{"formula": "BaOsGeO6", "sg": "P312, No. 149", "xc": "SevenNet-l3i5 (machine-learned potential)", "average volume per atom [Å^3/atom]": 14.9}
{"formula": "BaCa3Rh6Cu2", "sg": "R3m, No. 160", "case": "-2.4% uniaxial strain along [0001]", "xc": "DFT-r2SCAN", "average volume per atom [Å^3/atom]": 17.7}
{"formula": "Ba3Al2In4", "sg": "C2/m, No. 12", "xc": "DFT-HSE06", "average volume per atom [Å^3/atom]": 32.4}
{"formula": "SrNi3O4", "sg": "Pm-3n", "xc": "OFR2", "average volume per atom [Å^3/atom]": 10.5}
{"formula": "lead sulphide", "sg": "I4/mmm, No. 139", "xc": "rev-vdW-DF2", "average volume per atom [Å^3/atom]": 26.5, "measured": "PbS (Fm-3m): volume = 25.86 Å³/atom (120 K, diffraction)"}
{"formula": "CrAlF6", "sg": "P4/mmm, No. 123", "case": "P4/mmm order with 33% unlike pairs", "xc": "DFT-HSE06", "average volume per atom [Å^3/atom]": 12.8}
{"formula": "Sr3NiN2O", "sg": "P4/mmm, No. 123", "xc": "DFT-PBEsol", "remark": "not the ground state", "average volume per atom [Å^3/atom]": 17.5}
{"formula": "BaCa2GaO4F", "sg": "I4/mcm, No. 140", "case": "-2% biaxial strain in the (001) plane", "xc": "DFT-r2SCAN", "average volume per atom [Å^3/atom]": 13.3}
{"formula": "ZrNb2WC4", "sg": "R3m, No. 160", "xc": "DFT-HSE06", "average volume per atom [Å^3/atom]": 11.2}
{"formula": "Mg3Zn3SeTe5", "sg": "P3m1, No. 156", "xc": "DFT-PBEsol", "average volume per atom [Å^3/atom]": 29.5}
{"formula": "beta-acetonitrile (methyl cyanide)", "case": "at 2 GPa", "xc": "PBEsol+D3(BJ)", "average volume per atom [Å^3/atom]": 8.0, "measured": "C2H3N (Cmc21) at ambient pressure: volume = 10.74 Å³/atom (206 K, diffraction)"}
{"formula": "MgHg2Hf3Ti3Ag3", "sg": "Cmm2, No. 35", "xc": "DFT-r2SCAN", "average volume per atom [Å^3/atom]": 19.1}